crystal, space group, system, experiment, method, remark, result
ZrTiFeAl3, R3m, -, -, AM05, doubtful: it includes the strain energy of another functional's geometry, formation energy referenced to the R-3m phases of Zr2FeAl3 and Ti2FeAl3 7.130 meV atom⁻¹
Ta5Fe, "P4/mmm, #123", -, -, LDA, -, volume 16 Å³ per atom
CoCu2In2, "P3m1, #156", under an applied pressure of 16 GPa, -, HSE, -, electronic DOS in a window of about ±0.2 eV centered on the Fermi energy 0.221 states/eV per atom; spin polarisation near the Fermi level -5.92 %; largest local spin magnetic moment μ_spin 1.792 μ_B
SrTiPt2Sn, "I-4m2, #119", -, -, r²SCAN, -, electronic DOS in a window of about ±0.2 eV centered on the Fermi energy 0.696 states/eV per atom
Cd2Al2Se3Te2, P-3m1, -, -, vdW-DF3-opt2, without LO-TO splitting, highest phonon wavenumber at q = 0 (without LO–TO splitting) 440 cm-1
Sc3GaAl2N6, "P-3m1, #164", -, -, LDA, -, hole effective mass (harmonic mean over directions) 0.666 m0
hexagonal zinc telluride, "P6_3mc, #186", +3% uniaxial deformation along [0001], -, MACE-MPA-0 (machine-learned potential), -, strain energy 6.085 meV atom⁻¹; uniaxial stress σ (positive in tension) 2.148 GPa
MnHgSeTe, Cm, -, -, WC, doubtful: it includes the strain energy of another functional's geometry, formation energy -0.1 eV per atom
monoclinic nickel(II) tungstate, -, "biaxial ε_∥ = +3%, (100) plane", unstrained NiWO4 (P2/c): volume = 10.65 Å³/atom (diffraction), HSE, not the ground state, volume 11 Å³ per atom
ordered Cs0.5Li0.5I, "P4/nmm, #129", +1.5% uniaxial deformation along [001], -, HSE, -, computed band gap 4.6 eV
ordered RbBeBr2.5Cl0.5, "Cm, #8", -, -, GGA-PBEsol, -, volume 31 Å³ per atom
ordered Mg0.2Cd0.8S0.4Se0.6, "R3m, #160", -, -, PET-OMat-S (machine-learned potential), -, volume 28 Å³ per atom
TaNO, C2/m, -3% uniaxial strain along [001], "unstrained TaNO (C2/m): optical gap = 2.15 eV (roughly, at an unstated temperature)", r²SCAN, -, computed band gap 2.7 eV
Zn5S4Te, P3m1, -, -, PET-OMAD-S (machine-learned potential), -, volume 21 Å³ per atom
AlB2N3, "P-4m2, #115", "biaxial ε_∥ = +1%, (001) plane", -, r²SCAN, -, computed minimum direct energy gap 3.810 eV
ordered Sn0.5Ge3.5C, "I-4m2, #119", -, -, vdW-DF3-opt1, -, formation energy 0.5 eV per atom